First-principles data

* CdPbS₂ (R3m): DFT (LDA) volume 28 A^3/atom
* MoW₂S₅Se, freestanding sheet, -1% uniaxial strain along a shortest lattice vector: DFT (PBEsol) a-axis length 5.425 Å, b-axis length 9.513 Å, mean nearest-neighbour distance 2.401 Å, thickness t measured between outermost atomic centres 3.296 Å, minimum first-shell coordination distance d_min of S 2.385 Å, maximum first-shell bond length around sulfur 2.401 Å
* tetragonal monostrontium ruthenate (I4/mcm), -0.8% biaxial strain in the (001) plane: MACE-MPA-0 (machine-learned potential) E_strained − E_unstrained 0.872 meV/atom, mean biaxial stress (tension positive) -1.393 GPa
* Al₃GaIn₂N₆ (P3m1): HSE03 calculated direct band gap 3.451 eV
* Ti₂Hf₂CN₃ (Pmm2), +1.8% shear strain between [010] and [001]: WC DOS near EF (about ±0.2 eV) 0.362 states/eV per atom
* AlGaO₃ (R3): DFT (PBEsol) volume 10 A^3/atom
* ordered W₀.₅Mo₀.₅S₂ (Pmma), at 3 GPa: optB88-vdW calculated VBM–CBM gap 0.6 eV; vs measured: W0.5Mo0.5S2 (alloy, P63/mmc) at ambient pressure: band gap = 1.4 eV (photoluminescence at ambient conditions)
* GeSi₅ (P31m): DFT (PBE) minimum optical phonon frequency ω_min at the Γ point (imaginary modes negative) 89.65 1/cm
* SnPbAl₂Mn₂ (P4mm): DFT (PBE) DOS near EF (about ±0.2 eV) 0.623 states/eV per atom, spin polarization near the Fermi level -58.64 %, largest local magnetic moment (spin contribution) 1.762 μ_B
* ordered PbSnSe₁.₅S₀.₅ (I4/mmm), at 1.5 GPa: hybrid DFT (HSE06) calculated VBM–CBM gap 0.0 eV
* Pd₃Co₅ (C2/m): PET-OMat-S (machine-learned potential) (remark: without LO-TO splitting) highest Γ-point phonon frequency 264 1/cm
* tellurium (Pm3̄m), at 1.5 GPa: DFT (PBEsol) volume 31 A^3/atom; vs measured: Te (P3221) at ambient pressure: volume = 33.77 Å³/atom (diffraction)
* MnAuCs₂Cl₆ (P3̄m1), at 8 GPa: DFT (PBEsol) DOS near EF (about ±0.2 eV) 0.318 states/eV per atom, spin polarization near the Fermi level 70.99 %, largest local magnetic moment (spin contribution) 4.036 μ_B
* hexagonal La2O3 (P-3m1), +1.5% biaxial strain in the (10-10) plane: DFT (PBE) (remark: doubtful) electron band mass 1.39 m_0
* Mn4CoVO8 (P-1): PBE+U largest local magnetic moment (spin contribution) 4.570 μ_B
* scandium orthotantalate (P2₁), +1.5% biaxial strain in the (100) plane: hybrid DFT (HSE06) calculated direct band gap 4.687 eV
* BaPbNiO3 (Imm2), at 2.5 GPa: DFT (PBEsol) a-axis length 3.710 Å, b-axis length 3.827 Å, lattice parameter c 12.80 Å, D_calc 8.244 g/cm^3, mean nearest-neighbour distance 2.110 Å, average Ni-site bond length (4 nearest neighbors) 1.895 Å
* SnSSe, freestanding sheet: hybrid DFT (HSE06) calculated VBM–CBM gap 1.7 eV
* CoPt2NiSi4 (Pm): DFT (PBEsol) heat of formation -0.7 eV per atom
* PtRuTaTi (Pmmm): DFT (r2SCAN) DOS near EF (about ±0.2 eV) 0.908 states/eV per atom, mean Fermi velocity ⟨vF⟩ 4.533 10⁵ m/s
* WC-type niobium(III) nitride, +0.5% biaxial strain in the (0001) plane: DFT (r2SCAN) minimum optical phonon frequency ω_min at the Γ point (imaginary modes negative) 512.9 1/cm
* HfZr2CN2 (P3m1): vdW-DF-cx (remark: doubtful: it includes the strain energy of another functional's geometry) heat of formation -1.8 eV per atom
* Sc3AlGaN5 (Imm2), +1.5% biaxial strain in the (010) plane: DFT (r2SCAN) E_strained − E_unstrained 6.331 meV/atom, mean biaxial stress (tension positive) 6.271 GPa
* Si₂As₂O (Cmc2₁), -1.5% biaxial strain in the (100) plane: PET-OMat-S (machine-learned potential) E_strained − E_unstrained 1.237 meV/atom, mean biaxial stress (tension positive) -0.731 GPa
* Co₆LuGe₆ (P6/mmm): DFT (PBE) D_calc 9.164 g/cm^3, mean nearest-neighbour distance 2.463 Å, a-axis length 5.078 Å, lattice parameter c 7.826 Å, average Lu-site bond length (20 nearest neighbors) 3.073 Å
* iridium: DFT (PBEsol) DOS near EF (about ±0.2 eV) 0.895 states/eV per atom, mean Fermi velocity ⟨vF⟩ 8.080 10⁵ m/s, shear modulus (VRH average) 243.8 GPa, Young's modulus E in the Hill approximation 604.5 GPa, second-order elastic constant C11 642.8 GPa, second-order elastic constant C12 259.9 GPa; vs measured: shear modulus = 217 GPa, Young's modulus = 528 GPa (fcc), C11 = 590 GPa (fcc), C12 = 242 GPa (single crystal, 300 K)
* HfSSe (R3m): rev-vdW-DF2 a-axis length 3.579 Å, lattice parameter c 18.95 Å, D_calc 6.862 g/cm^3, mean nearest-neighbour distance 2.605 Å
* Ga₄N₂PAs (Pm): revTPSS DOS near EF (about ±0.2 eV) 0.105 states/eV per atom
* ordered Ga₀.₅Al₀.₅As (Pm): GFN1-xTB (tight binding) volume 23 A^3/atom
* B2 HfRu: LAK DOS near EF (about ±0.2 eV) 0.145 states/eV per atom
* CaCdMg₂O₄ (Cm): SevenNet-0 (machine-learned potential) heat of formation -2.2 eV per atom
* Sn₂Zr₃Ba₃C₂ (P4̄m2): PET-MAD-S 1.6 (machine-learned potential) minimum optical phonon frequency ω_min at the Γ point (imaginary modes negative) -351.3 1/cm